First-principles data

Experimentally, unstrained ZnCd3O4 (alloy, Fm-3m) has an optical gap of 2.8 eV.
Q: What does LDA give for ZnCd3O4 (P-43m) (+1% biaxial strain in the (111) plane)?
A: The computed band gap is 0.00 eV.